[HSE] Zr8Mo4SbO48P7 in P1, #1: volume per atom = 16.1 Å^3/atom
[the study of a defect (r2SCAN+rVV10, along one configuration coordinate)] CdCu2GeTe3Se in Cm, #8, Ni dopant on a Cu site: width of the acceptor-related luminescence band at room temperature = 0.15 eV
[r²SCAN] intermetallic TiV2 in I4/mmm, #139: enthalpy of formation = -0.02 eV atom⁻¹
[HSE] Sc2Cu2Sr3O5S2 in I4/mmm, #139: volume per atom = 15.4 Å^3/atom [experimental value: volume = 15.42 Å³/atom (diffraction)]
[r²SCAN] intermetallic Fe3Ir8 in C2/m, #12, (1 1 3) face: E_ads(O) from r2SCAN = 0.14 eV, E_ads(N) from r2SCAN = -0.61 eV, E_ads(N) − E_ads(O) (r2SCAN) = -0.751 eV
[r²SCAN] Y3Au4Ga7 in Immm: total magnetic moment per atom = 0.00 μ_B/atom
[r²SCAN] orthorhombic antiperovskite Ca3GeO in Pnma, #62, (0 1 0) face (remark: may be polar): surface energy γ = 1.12 J m⁻²
[r²SCAN] gadolinium gallium garnet (Ga5Gd3O12), interstitial Cu atom (remark: may include the filling of a band, with the framework broken): Cu binding energy (one added atom) = -4.80 eV
[r2SCAN+rVV10] Cs4IrO4 in C2/m: crystal density = 6.07 g/cc, energy above the convex hull of competing phases = -74 meV atom⁻¹, atomisation energy per atom = 3.84 eV atom⁻¹
[HSE] MgZn4O5 in I-4m2: calculated minimum vertical gap between the valence and conduction bands = 2.83 eV [experimental value: Zn0.8Mg0.2O (alloy, Fm-3m): smallest direct gap = 4.73 eV (film, abstract says band gap)]
[HSE] FeTiTaO6 in P42nm: calculated energy gap = 3.47 eV
[the study of doping limits (r2SCAN, against HSE06's band edges)] barium hafnium titanium oxide (Ba2HfTiO6) in P4mm, #99: n-type Fermi-level pinning position below the conduction band edge = -0.59 eV, Fermi-level limit for hole doping, measured upward from the top of the valence band = 1.15 eV